First-principles data

| crystal | symmetry | system | method | remark | result | lab value |
|---|---|---|---|---|---|---|
| Ti2Ga | P63/mmc | under 7.5 GPa pressure | GGA-PBEsol | - | average volume per atom 14.8 Å^3/atom | Ti2Ga (P63/mmc) at ambient pressure: volume 16.15 Å³/atom (diffraction) |
| ordered Cd0.25Zn0.75O | Cm | - | r²SCAN | - | calculated smallest valence-to-conduction band gap at the same k-point 0.717 eV | Cd0.25Zn0.75O (alloy, P63mc): band gap 2.46 eV (film, near-band-edge luminescence) |
| Li2TaNbO6 | R-3 | +0.8% (0001) biaxial strain | SevenNet-l3i5 (machine-learned potential) | - | strain energy 0.983 meV per atom; average in-plane normal stress (+ tensile, − compressive) 1.772 GPa | - |
| chalcopyrite AgGaSe2 | I-42d | -1.6% uniaxial strain along [100] | PBE0@PBE | - | calculated smallest valence-to-conduction band gap at the same k-point 1.910 eV | unstrained AgGaSe2 (I-42d): band gap 1.83 eV |
| Li2MgMn3O8 | R-3m | - | r²SCAN | - | net magnetic moment μ 0.64 μB/atom | Li2MgMn3O8 (P4332): net moment 0.643 μB/atom (roughly, at 1.8 K, by magnetisation measurements, on a polycrystal) |
| W2CoNiSi8 | P2/m | - | GGA-PBE | - | formation energy per atom -0.12 eV/atom | - |
| Zr2TiNiSi4 | Pm | -1.5% (100) biaxial strain | LDA | - | near-Fermi-level density of states (DOS, window half-width ≈ 0.2 eV) 0.523 states/eV per atom | - |
| Cu2CdTiSe4 | I-42m | - | LAK | - | calculated smallest valence-to-conduction band gap at the same k-point 0.934 eV | - |
| BaPbV2O6 | P-6m2 | - | PET-OMat-S (machine-learned potential) | - | lowest q = 0 optical phonon frequency ν_opt (minus sign if imaginary) -123.4 cm^-1 | - |
| YHf2Ta | Pmm2 | - | GGA-PBE | - | d_max from Y to its first coordination shell 3.291 Å | - |
| Co3Pt2 | C2/m | - | MACE-MPA-0 (machine-learned potential) | - | B_0 234 GPa | - |
| MgZn2O3 | P3m1 | P3m1 order with 33% unlike pairs | GGA-PBEsol | - | formation energy per atom -1.86 eV/atom | - |
| fcc elemental silver | - | - | r²SCAN | - | elastic stiffness constant C44 44.35 GPa; Poisson's ratio from the Hill-averaged bulk and shear moduli 0.372; polycrystalline longitudinal elastic wave velocity v_l 3.706 km/s; v_t (polycrystal) 1.674 km/s; Debye temperature from elastic constants 217.1 K | C44 46.1 GPa (A1, single crystal, 298 K, adiabatic), Poisson's ratio 0.37 (fcc, annealed), longitudinal speed of sound 3640 m/s, or 3.64 km/s (fcc, 293 K), transverse speed of sound 1.59 km/s (polycrystal, 293 K), Debye temperature 225 K (compiled low-temperature limit) |
| AlSc3O6 | Cm | - | GGA-PBE | - | average Al-site bond length (6 nearest neighbors) 2.024 Å | - |
| ScGa2AlO6 | R3 | R3 order with 50% unlike pairs | SevenNet-l3i5 (machine-learned potential) | - | E_rel (reference: R3 ordering, 46% unlike pairs) -4.065 meV per atom | - |
| LaSc2RuO6 | R3 | +6.75% shear strain between [0001] and [1-100] | GGA-PBE | - | net magnetic moment μ 0.10 μB/atom | - |
| Al3NiN | Pm-3m | lattice fixed to that of Fe3NiN | RPBE | - | near-Fermi-level density of states (DOS, window half-width ≈ 0.2 eV) 0.250 states/eV per atom; largest local spin magnetic moment μ_spin 0.000 μ_B | - |
| Ca2Hg2CSe | P-6 | - | PET-OMat-S (machine-learned potential) | without LO-TO splitting | highest-frequency Γ mode without LO–TO splitting 302 cm^-1 | - |
| WSSe | Pm | - | PBE+D3(BJ) | - | shortest S–neighbor distance in the first coordination shell 2.402 Å; d_max from S to its first coordination shell 2.418 Å | - |
| ordered InP0.5As0.5 | P-4m2 | - | GGA-PBE | - | ρ 4.972 g cm⁻³; mean nearest-neighbour (NN) spacing 2.616 Å; lattice parameter a 4.296 Å; lattice constant c 6.071 Å; min. NN distance for In 2.601 Å | - |
| Li2Ca2Mg2O5 | P-3m1 | - | MACE-MPA-0 (machine-learned potential) | - | G_Hill 75.81 GPa; Young's modulus E in the Hill approximation 187.2 GPa; elastic stiffness constant C11 212.1 GPa; elastic stiffness constant C12 78.95 GPa; elastic stiffness constant C13 60.88 GPa; elastic stiffness constant C33 232.4 GPa | - |
| ordered Si0.5Ge0.5 | Imm2 | -2% (001) biaxial strain | GGA-PBE | - | lowest q = 0 optical phonon frequency ν_opt (minus sign if imaginary) 49.70 cm^-1 | - |
| germanium (Ge) | P43212 | - | vdW-DF-cx | doubtful: it includes the strain energy of another functional's geometry | E − E_lonsdaleite 88.20 meV per atom | - |
| barium selenate (BaSeO4) | F-43m | under 5 GPa pressure | GGA-PBEsol | - | lattice parameter a 7.365 Å; ρ 4.661 g cm⁻³; mean nearest-neighbour (NN) spacing 1.883 Å; shortest Ba–neighbor distance in the first coordination shell 3.044 Å; d_max from Ba to its first coordination shell 3.044 Å; change in cell volume -8.336 % | - |
| RuCoSi4 | R-3m | under 3 GPa pressure | GGA-PBE | - | calculated band-gap energy 0.00 eV | - |
| WMoSTe3 | P3m1 | - | HSEsol | doubtful: the step to a band edge, which was taken from another method's bands, may not hold here | calculated band-gap energy 0.48 eV | - |
| CdAl2SnO6 | P-3m1 | - | PBE0 | - | calculated smallest valence-to-conduction band gap at the same k-point 1.131 eV | - |
| BaSrTi2O6 | Amm2 | on the lattice of BaCaTi2O6 | GGA-PBE | - | lowest q = 0 optical phonon frequency ν_opt (minus sign if imaginary) 99.22 cm^-1; average high-frequency dielectric constant 5.807; direction-averaged n(0) 2.410 | Ba0.5Sr0.5TiO3 (alloy, Pm-3m): electronic permittivity 5.48 (298 K, square of refractive index, film deposited at 50% OMR, refractive index squared), refractive index 2.37 (film, at 600 nm, 298 K) |
| antimony triselenide (Sb2Se3) | - | 2D sheet | MS2 | - | valence band maximum below the vacuum level 5.32 eV | - |
| NiAs-type IrSn | P63/mmc | uniaxially strained by +4.5% along [1-100] | GGA-PBEsol | - | near-Fermi-level density of states (DOS, window half-width ≈ 0.2 eV) 0.451 states/eV per atom; avg. Fermi velocity v_F 6.788 10⁵ m/s | - |
| polar orthorhombic zirconium dioxide | - | +1% (100) biaxial strain | GGA-PBEsol | doubtful | effective mass of electrons 1.72 m_e | - |
| Zr3SiO8 | Pmm2 | lattice fixed to that of Zr3TiO8 | revPBE | doubtful | harmonic average of the effective mass of holes over crystal directions 1.263 m_e | - |